magnesium tin nitride (MgSnN<sub>2</sub>) (R3m, no. 160), under 10 GPa pressure by PET-OMAD-S (machine-learned potential) (remark: without LO-TO splitting) => highest Γ-point phonon frequency 704 cm^-1
MgZn<sub>3</sub>Sb<sub>2</sub>S (P4/mmm, no. 123) by r²SCAN => mass per unit volume 4.910 g/cm^3, average nearest-neighbor distance 2.664 Å, cell length a 5.639 Å, c-axis length 5.276 Å, average nearest-neighbor distance at the 6-coordinate Sb site 2.759 Å
Ga2AlPAs2 (Cm), +1% biaxial strain in the (001) plane by GGA-PBEsol => hole effective mass m<sub>h</sub>* harmonically averaged over directions 0.166 m0, ΔE vs. the undeformed cell 1.756 meV/atom, average in-plane stress (tensile positive) 1.354 GPa
t-tellurium by PBE+D3 => compression modulus 30 GPa; vs measured: bulk modulus = 22 GPa (trigonal)
CoIn3 (P42/mnm) by SevenNet-l3i5 (machine-learned potential) => volume 21.3 A^3/atom; vs measured: volume = 20.70 Å³/atom (diffraction)
fcc palladium by GGA-PBE => aggregate shear-wave velocity V<sub>S</sub> 2.000 km s⁻¹, elastic-constant Debye temperature T<sub>D</sub> 269.9 K; vs measured: transverse speed of sound = 1932 m/s (polycrystal, 293 K), Debye temperature = 275 K (from elastic constants, elastic constants extrapolated to 0 K)
Sc<sub>4</sub>RuZnGa<sub>2</sub> (R-3m, no. 166), -1.5% strain applied along the [0001] axis by GGA-PBEsol => cell length a 4.637 Å, c-axis length 22.26 Å, mass per unit volume 5.837 g/cm^3, average nearest-neighbor distance 2.755 Å, shortest Sc–neighbor distance in the first coordination shell 2.716 Å, maximum first-shell Sc–neighbour separation r<sub>max</sub> 3.243 Å
hafnium(III) nitride (HfN) (Fm-3m, no. 225), keeping the TiN lattice by GGA-PBEsol => DOS within ~0.2 eV of E<sub>F</sub> 0.253 states/eV per atom, Fermi-surface average of v<sub>F</sub> 12.54 10⁵ m/s
CuIn5Se8 (P-42m) by GGA-PBEsol => cell length a 5.759 Å, c-axis length 11.44 Å, mass per unit volume 5.557 g/cm^3, average nearest-neighbor distance 2.526 Å
HfSn<sub>3</sub>Se<sub>8</sub> (Pmmm, no. 47) by GGA-PBEsol => calculated energy band gap 0.00 eV
cubic disodium molybdate, +1.5% (111) biaxial strain, out-of-plane dimension fixed by GGA-PBE (remark: without LO-TO splitting) => highest Γ-point phonon frequency 862 cm^-1; vs measured: unstrained Na2MoO4 (cubic spinel, Fd-3m): highest zone-centre phonon = 888 cm⁻¹ (powder, 300 K, Raman spectroscopy)
In<sub>2</sub>GaP<sub>3</sub> (I-4m2, no. 119), keeping the In<sub>2</sub>GaAs<sub>3</sub> lattice by MACE-MPA-0 (machine-learned potential) => C44 35.33 GPa, Poisson's ratio (Voigt–Reuss–Hill average) 0.213, polycrystalline longitudinal sound velocity 4.457 km s⁻¹, aggregate shear-wave velocity V<sub>S</sub> 2.692 km s⁻¹, elastic-constant Debye temperature T<sub>D</sub> 292.6 K
Ga5BN3P3 (Cm) by GGA-PBEsol => calculated energy band gap 0.00 eV
LiMn<sub>3</sub>Fe<sub>2</sub>O<sub>8</sub> (R3m, no. 160), under 1.5 GPa pressure by GGA-PBEsol => magnetic moment per atom 0.86 μB per atom
WMo<sub>2</sub>SnSe<sub>8</sub> (P-6m2, no. 187), keeping the WMo<sub>2</sub>VSe<sub>8</sub> lattice by PBE+D3(BJ) => average nearest-neighbor distance 2.578 Å, average nearest-neighbor distance at the 6-coordinate Sn site 2.743 Å
InAlO<sub>3</sub> (P6<sub>3</sub>/mmc, no. 194), +1% strain applied along the [0001] axis by GGA-PBEsol => mean strain normal to the load axis -0.299 %
V<sub>6</sub>PN<sub>2</sub> (P-31m, no. 162) by GGA-PBEsol => DOS within ~0.2 eV of E<sub>F</sub> 0.723 states/eV per atom, modulus of rigidity (Hill average) 80.42 GPa, E<sub>Hill</sub> 216.3 GPa, C11 335.1 GPa, C12 195.2 GPa, C13 179.0 GPa
Hf3Zr5Si8 (Pm), on the lattice of Hf3Ti5Si8 by SCAN => DOS within ~0.4 eV of E<sub>F</sub> 0.239 states/eV per atom
CdI2-type hafnium(IV) selenide, +3% equibiaxial strain in (0001) by LDA => lowest zone-center optical phonon frequency (negative if imaginary) 96.46 cm^-1
Al<sub>4</sub>P<sub>3</sub>As (Pmm2, no. 25) by r²SCAN (remark: without LO-TO splitting) => highest Γ-point phonon frequency 441 cm^-1
Zr<sub>2</sub>Sn<sub>3</sub>Se<sub>10</sub> (C2/m, no. 12), +1% equibiaxial strain in (100) by PBE+D3(BJ) (remark: doubtful) => DOS within ~0.4 eV of E<sub>F</sub> 0.243 states/eV per atom
Ta<sub>2</sub>Mo<sub>3</sub>Co<sub>3</sub> (Amm2, no. 38) by GGA-PBE => formation energy per atom 0.15 eV atom⁻¹
Mg<sub>2</sub>ZrSnO<sub>6</sub> (P4/mmm, no. 123) by SCAN (remark: doubtful) => hole effective mass m<sub>h</sub>* harmonically averaged over directions 1.599 m0
NiCuAl<sub>2</sub> (P2/m, no. 10) by EAM (force field) (remark: doubtful: it relaxed to a cell whose proportions differ from the given one's by over 8%) => compression modulus 85 GPa
RhCo (R-3m) by WC => magnetic moment per atom 1.12 μB per atom
ZrNb<sub>3</sub>C<sub>2</sub>N<sub>2</sub> (P-3m1, no. 164), P-3m1 site ordering, fraction of unlike pairs = 25% by GGA-PBEsol => volume 11.0 A^3/atom
Sr<sub>2</sub>TiRuO<sub>6</sub> (I4/m, no. 87) by SevenNet-0 (machine-learned potential) (remark: without LO-TO splitting) => highest Γ-point phonon frequency 727 cm^-1
zinc blende boron monophosphide by GW (G0W0 from PBE) => calculated E<sub>g</sub>^dir 4.358 eV; vs measured: BP (F-43m): smallest direct gap = 4.25 eV (film, photo- and electroreflectance)
Fe<sub>3</sub>SeO<sub>6</sub> (P-1, no. 2) by PBE+U => formation energy per atom -1.38 eV atom⁻¹
PbZnGeSe<sub>4</sub> (I-4, no. 82), keeping the PbZnSiSe<sub>4</sub> lattice by GGA-PBEsol => m<sub>e</sub>* 0.68 m0
Al<sub>2</sub>GeSiO<sub>7</sub> (Cm, no. 8) by AM05 => m<sub>e</sub>* 0.45 m0
fluorite titanium(IV) oxide by GGA-PBE => calculated energy band gap 1.15 eV; vs measured: TiO2 (anatase, I41/amd): band gap = 3.2 eV